First-principles data

1. Te5Se [P2]: PBE lattice parameter a 5.814 Å, b lattice parameter 4.534 Å, unit cell dimension c 7.728 Å, D_calc 5.845 g cm⁻³, mean nearest-neighbor separation 2.770 Å, ∠(a, c) of the conventional cell 90.94 degrees
2. rhombohedral Ag2TaNbO6 [R3]: WC directionally averaged hole effective mass (harmonic mean) 1.914 m_e
3. MoS2, Br_S in a sheet, 1 of 24 replaced: PBEsol (remark: doubtful) electron work function 4.2 eV
4. TiNbC2 [P4/mmm], (110) surface, 8.8 Å film: PBEsol calculated E_gap 0.0 eV
5. ordered Sc0.5In0.5N, (100)-oriented film, roughly 10 Å in thickness, a {110} face of the cubic parent, outermost scandium substituted with gallium: PBEsol electron work function 4.6 eV
6. InAl2P2As [P3m1], Si substituting for As, 1 in 9: LDA (remark: doubtful) net μ_spin per cell 0.453 μ_B, maximum atom-resolved spin moment 0.087 μ_B
7. Hf3AlN [Cmcm]: PBE electronic DOS in a window of about ±0.4 eV centered on the Fermi energy 0.481 states/eV per atom
8. rock-salt ScN: PBE V/N 12 Å3/atom [measured: volume = 11.46 Å³/atom (diffraction)]
9. NiAs-type ScTe, vanadium substitutional on Sc, +1% (0001) epitaxial strain, dopant fraction 1/18: HSE06 net μ_spin per cell 2.447 μ_B, maximum atom-resolved spin moment 2.576 μ_B
10. HfTiO4 [P2/c], (001) surface, 10.2 Å film: r2SCAN+D3(BJ)-ATM (remark: doubtful: it includes the strain energy of another functional's geometry) surface formation energy 1.6 J/m²
11. orthorhombic LiTi2O4 [Imm2]: r2SCAN+D3(BJ) electronic DOS in a window of about ±0.2 eV centered on the Fermi energy 0.203 states/eV per atom
12. Cu2Sb-type MnAlGe [P4/nmm], (100) surface, 9.6 Å film: rVV10 electron work function 4.6 eV